formula  symmetry  case  theory  result  expt.
trigonal Co2Ga3  P-3m1, trigonal  (0001) face  r2SCAN meta-GGA  specific surface energy 1.61 J m⁻²  -
orthorhombic Cu2RhTiO6  Cccm, orthorhombic  -  r2SCAN meta-GGA  D_calc 5.97 g/cc; formation energy ΔEcp relative to the most competing phases 77 meV atom⁻¹; crystal binding energy relative to isolated atoms 5.01 eV atom⁻¹; D(EF) 0.12 per eV per atom  -
FeInHf2O6  Pca21  -  r2SCAN+U  D_calc 8.20 g/cc; formation energy ΔEcp relative to the most competing phases 74 meV atom⁻¹  -
hexagonal TiNb4Te2Se6  P63/mmc, hexagonal  double counting: fixed, kelvin: 600  PBEsol+DMFT at 600 K with a fixed double counting, paramagnetic  DMFT-calculated electronic gap of the paramagnet 0.0 eV; DMFT mass enhancement 2.10; Sommerfeld coefficient γ per formula unit from DMFT 22.6 mJ/(mol K²); largest long-time local moment (z component, paramagnetic DMFT) 0.82 μ_B; largest unscreened (instantaneous) local moment along one axis within DMFT 1.72 μ_B  -
monoclinic GaAlZrO5  P21/c, monoclinic  no spin  r2SCAN+U  enthalpy of formation -3.14 eV atom⁻¹  -
monoclinic boron oxide (B2O3)  Cc, monoclinic  (100) face  r2SCAN meta-GGA  specific surface energy 0.85 J m⁻²  B2O3 (phase not stated): mean surface energy 0.096 J/m² (solid)
rhombohedral CaSn2As2  R-3m, rhombohedral  -  r2SCAN meta-GGA  net magnetic moment μ 0.00 μB/atom  -
monoclinic YCu5S4  P2/c, monoclinic  -  r2SCAN+rVV10  volume 16.6 Å³/atom  -
CaHg2O3  Pmmn  -  the learned potential PET-MAD, at its own relaxed structure and not DFT's  volume V after geometry optimisation with a machine-learned force field 15.76 Å³/atom; MLIP formation energy (MLIP-relaxed structures) -1.342 eV atom⁻¹; ΔE_MLIP vs. competing phases (all phases MLIP-relaxed) 73 meV atom⁻¹  -
triclinic Bi2Sn2O5  P-1, triclinic  -  r2SCAN+rVV10  volume 16.6 Å³/atom  -
orthorhombic Pd6Se  Pnma, orthorhombic  (010) face  r2SCAN meta-GGA  specific surface energy 0.97 J m⁻²  -
monoclinic Li2Ti5Se8  C2/m, monoclinic  -  r2SCAN meta-GGA  maximum magnetic moment on an individual atom 1.08 μ_B; net magnetization 0.00 T; Fermi-level spin polarization magnitude 0.00 %; lowest energy among non-FM spin configurations, referenced to FM -5.7 meV per magnetic atom  -
Ta4B3  Cmcm  -  r2SCAN meta-GGA  enthalpy of formation -0.77 eV atom⁻¹  -
Ta4Pt5Ge5  I-4  -  HSE06 hybrid DFT  calculated direct gap Eg^dir 2.01 eV; calculated band gap including spin-orbit coupling 1.64 eV  -
orthorhombic Ru2Si  Pnma, orthorhombic  no spin  r2SCAN meta-GGA  enthalpy of formation -0.40 eV atom⁻¹  -
Ga3CrTe6  R-3m  -  r2SCAN+rVV10  D_calc 5.99 g/cc; formation energy ΔEcp relative to the most competing phases 112 meV atom⁻¹; crystal binding energy relative to isolated atoms 3.08 eV atom⁻¹; D(EF) 0.48 per eV per atom  -
hexagonal gallium fluoride (GaF3)  P6322, hexagonal  -  r2SCAN+rVV10  D_calc 4.93 g/cc; crystal binding energy relative to isolated atoms 4.35 eV atom⁻¹  GaF3 (R-3c): cohesive energy 4.35 eV per atom (heats of formation); GaF3 (rhombohedral, R-3c): density 4.47 g/cm³
GaTi3O6  P1  -  r2SCAN+U  net magnetic moment μ 0.00 μB/atom  -
SrRu2SiBi2  P-1  -  r2SCAN meta-GGA  calculated bandgap 0.00 eV  -
Sr2LaSi  P21/c  -  r2SCAN meta-GGA  enthalpy of formation -0.40 eV atom⁻¹  -
CuFeHf2O6  P-31m  -  r2SCAN+U  enthalpy of formation -2.53 eV atom⁻¹  -
BeFeS2  R3m  -  HSE06 hybrid DFT  calculated bandgap 2.61 eV  -
monoclinic LaCuSiTe4  P2/c, monoclinic  -  r2SCAN+rVV10  volume 31.2 Å³/atom  -
orthorhombic TiGeMoO6  Pmn21, orthorhombic  -  r2SCAN+U  enthalpy of formation -2.39 eV atom⁻¹  -
CaSn(CO3)2  P21/c  -  r2SCAN meta-GGA  volume 14.0 Å³/atom  -
triclinic CdBr2Cl3  P1, triclinic  -  r2SCAN+rVV10  D_calc 3.75 g/cc; formation energy ΔEcp relative to the most competing phases 39 meV atom⁻¹; crystal binding energy relative to isolated atoms 2.09 eV atom⁻¹  -
monoclinic MnRhZrO5  Cc, monoclinic  -  r2SCAN+U  net magnetic moment μ 0.50 μB/atom  -
cubic Laves phase TiCr2  -  -  r2SCAN meta-GGA  volume 13.2 Å³/atom  TiCr2 (P63/mmc): volume 14.05 Å³/atom (diffraction)
tetragonal TiMoCo2Ge2  I-42d, tetragonal  -  HSE06 hybrid DFT  calculated direct gap Eg^dir 1.42 eV  -
BeB2O4  R-3  -  G0W0@r2SCAN, before the exciton  one-shot GW bandgap before subtracting the exciton binding energy 10.95 eV  -
monoclinic CuAlCrO4  C2/c, monoclinic  -  r2SCAN+U  enthalpy of formation -2.27 eV atom⁻¹  -
MgFeMo2O8  P2  double counting: following, bands: pbesol, kelvin: 600  PBEsol+DMFT at 600 K, paramagnetic  calculated energy gap of the paramagnetic state from dynamical mean-field theory 1.1 eV; largest long-time local moment (z component, paramagnetic DMFT) 3.79 μ_B; largest unscreened (instantaneous) local moment along one axis within DMFT 3.83 μ_B  -